Calculated properties

Within HSE, a neutral copper vacancy defect (site 2 of 2) in Cu₃Pt₂ [C2/m] (30-atom simulation cell) is found to have a DOS near EF (about ±0.4 eV) of 0.351 states/eV per atom.
Cu₂Sr₃BaAs₂O₂ [Pm] was studied in HSE, where its computed bandgap energy equals 1.34 eV.
Within mBEEF, a neutral selenium-on-sulfur antisite (next to 2 Cd and 2 Mg) in CdMgSSe [Cm] (36-atom simulation cell, with respect to the elemental phases) (remark: doubtful: it includes the strain energy of another functional's geometry) is found to have a defect formation enthalpy ΔHf of 0.30 eV.
NaKRb₃CsAs₂ [P3m1] was studied in PET-OMat-S (machine-learned potential), where its V/N equals 41.1 Å3/atom.
Within GGA-PBEsol, a neutral germanium vacancy defect in RhYGe [Pnma] (24-atom simulation cell, with respect to the elemental phases) is found to have a defect formation enthalpy ΔHf of 3.02 eV.
An indium substitutional on zinc (site 5 of 7) in Zn₇CdTe₈ [P3m1] (substitution level 1/21) was studied in r2SCAN+D3(BJ) (remark: doubtful: it includes the strain energy of another functional's geometry), where its substitution energy equals 1.29 eV.
The (112̄0) surface of AuLuSi [P6̄m2] (6.4 Å thick layer) was studied in GGA-PBEsol, where its WF equals 4.18 eV.
Within HSE, the (010) surface of WScN₃ [P2₁/m] (5.2 Å thick layer) is found to have an ionization potential (IP) of 4.82 eV.
A neutral scandium-on-indium antisite in Al₆InScN₈ [P3m1] (64-atom simulation cell) was studied in r²SCAN, where its computed largest energy gap near the Fermi level equals 2.597 eV and its computed energy separation between the highest filled and lowest empty states equals 2.597 eV.
Within PET-OMat-S (machine-learned potential), Pd₂Ni₂TiSc₃ [F222] is found to have an alloy formation enthalpy from the I4/mmm parent compounds Sc₃TiPd₄ and Sc₃TiNi₄ of 24.44 meV per atom.
Within r²SCAN, a hafnium substitutional on tantalum in Co₅Ta [Cmmm] (substitution level 1/6) is found to have a DOS near EF (about ±0.4 eV) of 0.709 states/eV per atom, a spin polarisation near the Fermi level of -55.70 %, a net μ_spin per cell of 39.14 Bohr magnetons and a maximum local spin moment of 1.766 Bohr magnetons.
Sn₈GaAlAg₆Sr₄ [I4̄2m] was studied in OFR2 (remark: doubtful), where its DOS near EF (about ±0.4 eV) equals 0.273 states/eV per atom.
An iridium substitutional on platinum (4-fold site) in Pt₃FeY₂Ge₄ [P4̄m2] (substitution level 1/12) was studied in vdW-DF-cx, where its DOS near EF (about ±0.4 eV) equals 0.529 states/eV per atom.
The (11-20) surface of BaV2CoO8 [P-3] (7.7 Å film) was studied in r2SCAN+rVV10, where its net magnetic moment μ equals 0.19 μ_B/atom.
A sulfur substitutional on selenium (next to 2 Ir and 1 Ni) in NiIrSe₄ [C2/m] (substitution level 1/24) was studied in rev-vdW-DF2 (remark: doubtful: it includes the strain energy of another functional's geometry), where its substitution energy equals -0.39 eV.
A niobium substitutional on tantalum (10-fold site) in RuTa₂Si₂ [C2/m] (substitution level 1/12) was studied in HSE, where its DOS near EF (about ±0.4 eV) equals 0.334 states/eV per atom.
Within GGA-PBEsol, a neutral calcium-on-magnesium antisite (site 4 of 5) in ZrMg₁₄Ca [P4/mmm] (32-atom simulation cell) is found to have a DOS near EF (about ±0.4 eV) of 0.604 states/eV per atom.
Within LDA, a two-dimensional structure of TaZr₃S₈ [R3̄m] (N = 3 layers) is found to have a DOS near EF (about ±0.2 eV) of 0.346 states/eV per atom.
The (100) surface of CoNb₈ [I4/mmm] (19.2 Å thick layer) was studied in GGA-PBEsol, where its mean nearest-neighbour (NN) spacing equals 2.699 Å, its film thickness measured between the outermost atomic centers equals 17.38 Å and its separation of the closest pair of atoms equals 2.501 Å.
The (110) surface of RhNb₄Ta₃ [P4/mmm] (9.2 Å thick layer) was studied in GGA-PBEsol, where its DOS near EF (about ±0.2 eV) equals 1.192 states/eV per atom.
Within r²SCAN, a neutral antimony vacancy defect in filled skutterudite Os₄BaSb₁₂ (34-atom simulation cell) is found to have a DOS near EF (about ±0.4 eV) of 0.519 states/eV per atom.
A bromine substitutional on copper in rhombohedral CuLaO₃ (substitution level 1/8) was studied in GGA-PBEsol (remark: doubtful), where its substitution energy equals 2.56 eV.
As measured, Al2Ru (Fddd) has a band gap of 0.3 eV (polycrystal, 95% dense, Arrhenius fit of resistivity above 500 K). Al₂Ru [I4/mmm] was studied in HISS+SOC, where its computed largest energy gap near the Fermi level equals 0.727 eV and its computed energy separation between the highest filled and lowest empty states equals 0.727 eV.
Within GGA-PBEsol, a neutral strontium self-interstitial in Ni₃PtSr₂Ge₄ [P4̄m2] (30-atom simulation cell, with respect to the elemental phases) (remark: doubtful) is found to have a defect formation enthalpy ΔHf of 3.72 eV.
Within r²SCAN, a neutral Mg-on-Zn antisite (site 1 of 4) in MgHgZn4S6 [P3m1] (36-atom cell) is found to have a computed largest energy gap near the Fermi level of 1.474 eV and a computed energy separation between the highest filled and lowest empty states of 1.474 eV.
Within HSE, a manganese substitutional on palladium in PdSe₂ [Pa3̄] (substitution level 1/8) is found to have a DOS near EF (about ±0.4 eV) of 0.442 states/eV per atom.
A gallium substitutional on mercury (site 1 of 2) in Hg₂AgBSe₄ [I4̄] (substitution level 1/8) was studied in r²SCAN (remark: doubtful), where its substitution energy equals -0.51 eV.
Within r²SCAN, a lead substitutional on gallium in GaInLi₂S₄ [I4̄] (substitution level 1/4) is found to have a length of lattice vector a of 5.667 Å, a unit-cell parameter c of 10.98 Å, a mean dopant–neighbour distance over the 4 closest atoms of 2.658 Å and a change in cell volume per atom of 3.071 %.
The (001) surface of RuNbP [Pnma] (10.7 Å thick layer) was studied in r²SCAN, where its WF equals 3.95 eV.
Within r2SCAN+D3(BJ), a gallium substitutional on cadmium (site 2 of 2) in ZnHgCdTe₃ [P3m1] (substitution level 1/8) (remark: doubtful: the moment doesn't fit the electron count, so bands are partly filled on this k-mesh) is found to have a net μ_spin per cell of 0.556 Bohr magnetons and a maximum local spin moment of 0.120 Bohr magnetons.
Within r2SCAN+rVV10, the (100) surface of FeLaSi₃ [I4mm] (8.3 Å thick layer) (remark: doubtful: the cells may be in different spin or electronic states, so their differences needn't come from the stated change) is found to have a WF of 3.95 eV.
Within PET-OMat-S (machine-learned potential), an indium substitutional on copper in chalcopyrite AlCuS₂ (substitution level 1/8) is found to have a substitution energy of 1.92 eV.